Computed values

r2SCAN predicts that CaCu5-type Ni5La has an average volume per atom of 14.0 Å³/atom. In experiments on Ni5La (P6/mmm), the volume is 14.42 Å³/atom (diffraction). r2SCAN predicts that hexagonal CaLaCo4Si2 (calcium lanthanum cobalt silicide) (No. 187) has an average volume per atom of 18.3 Å³/atom. r²SCAN+U gives cubic Mn7O12 (manganese oxide) (No. 204) an average volume per atom of 10.0 Å³/atom. r2SCAN gives hexagonal Ti4ZnInN2 (titanium zinc indium nitride) (No. 187) an average volume per atom of 13.7 Å³/atom.